Calculated properties

Crystal & Space group & Case & expt. & Method & Volume [Å³/atom] \\
\hline
rhombohedral RbCu₄P₃ & R3̄m, #166 & - & - & HSE03 & 18.2 \\
LaPd4Zn2 & I4/mmm & - & - & DFT-LDA & 16.2 \\
tetragonal CaNiPdSi₂ & I4̄m2, #119 & - & - & MS-B86bl & 16.5 \\
B11 TiAu & - & uniaxial [001] strain of +2.4% & unstrained TiAu (Pm-3m): volume = 17.23 Å³/atom (diffraction) & r²SCAN+SOC & 16.8 \\
kesterite-type Cu₂ZnSiS₄ & - & - & Cu2ZnSiS4 (Pmn21): volume = 18.26 Å³/atom (296 K, diffraction) & GGA-PBEsol & 17.5 \\
Ge3SiO8 & Cmmm & - & - & rigid-ion Morse (force field) & 9.1 \\
tetragonal NaMgBiO₄ & I4̄, #82 & at 20 GPa & - & optB86b-vdW & 11.2 \\
rhombohedral In₂Al₂As₃Sb & R3m, #160 & uniaxial [11̄00] strain of +2% & - & PET-OMat-S (machine-learned potential) & 28.2 \\
tetragonal Hg₃ZnSe₄ & I4̄2m, #121 & - & - & Stillinger-Weber (force field) & 26.7 \\
rhombohedral Cd₄SSe₂Te & R3m, #160 & - & - & HISS+SOC & 29.0 \\
orthorhombic Y₂Fe₄Si₃Ge & Amm2, #38 & (001) biaxial strain, ε = -1.2% & - & GGA-PBEsol & 14.5 \\
L12 Ni₃Ge & Pm3̄m, #221 & uniaxial [111] strain of +1.6% & - & HSE & 11.1 \\
triclinic ZrWSn₂Se₃S₅ & P1, #1 & - & - & PET-MAD-S 1.6 (machine-learned potential) & 24.7 \\
hexagonal LuHfN & P6̄m2, #187 & - & - & r²SCAN+SOC & 16.6 \\
Ga2Al3P2Sb3 & R3m & - & - & HSE & 25.4 \\
ScInW2N6 & Pm & -3% biaxial strain in the (100) plane & - & HSE & 13.7 \\